Calculated properties

3R-WS₂ in R3m (+1% uniaxial strain along [0001]) was studied in MACE-MPA-0+D3(BJ) (machine-learned potential), where its volume per atom equals 18 A^3/atom. When unstrained WS2 (R3m) is measured, the volume is 17.74 Å³/atom (diffraction).

CsLaTi₂Te₆ in P6̄m2 was studied in SevenNet-l3i5 (machine-learned potential), where its ΔEf equals -0.9 eV/atom.

Within PBEsol, half-Heusler HfNiSi (at 8 GPa) is found to have a wavenumber of the lowest-lying optical phonon at the Brillouin zone centre (negative if imaginary) of 265.6 cm-1.

TlInTe₅ in I4̄ (I-4 order with 33% unlike pairs) was studied in PBEsol, where its calculated band gap equals 0.2 eV.

Co2Ni2GeSi3 in Pm (-1.5% biaxial strain in the (001) plane, other dimensions held) was studied in r2SCAN, where its DOS near EF (about ±0.2 eV) equals 0.339 states/eV per atom.

Within revPBE, maldonite (Au₂Bi) is found to have a DOS near EF (about ±0.2 eV) of 0.239 states/eV per atom.

Ca2Pb3Ge3 in P-4m2 was studied in PBEsol, where its calculated band gap equals 0.0 eV.

Within GFN1-xTB (tight binding), MnP-type NiSi (-1% biaxial strain in the (100) plane) (remark: doubtful: it relaxed to a cell whose proportions differ from the given one's by over 8%) is found to have an energy relative to the unstrained structure of 0.791 meV/atom and a half-trace of the in-plane stress tensor (compression negative) of -1.192 GPa.

SnSi₄C₅ in R3m (-1% biaxial strain in the (0001) plane) was studied in GFN1-xTB (tight binding), where its electron effective mass equals 0.67 mₑ.

Within PBEsol, NaBi in P4/mmm is found to have a volume per atom of 28 A^3/atom.

Within PBE+D3(BJ), TiSn2Se6 in P-3m1 is found to have a unit cell dimension a of 3.736 Å, a c lattice constant of 17.79 Å, a ρ_calc of 5.859 g cm⁻³ and a nearest-neighbor distance averaged over all atoms of 2.666 Å.

Within WC, GdMn₂Sb₂ in P3̄m1 is found to have a calculated band gap of 0.0 eV.

RuCo2 in P-3m1 was studied in PBEsol (remark: not the ground state), where its volume per atom equals 11 A^3/atom.

Within LDA, SnPtSe4 in P-3m1 is found to have a DOS near EF (about ±0.2 eV) of 0.191 states/eV per atom.

Sr5Co2CrO10 in Cm was studied in PBE+U, where its unit cell dimension a equals 7.517 Å, its b-axis length equals 7.660 Å, its c lattice constant equals 9.766 Å and its conventional unit cell angle β equals 112.6 degrees.

Within HSE06, GaAl₂PAs₂ in Cm (-2.25% biaxial strain in the (001) plane) is found to have a calculated band gap of 1.9 eV.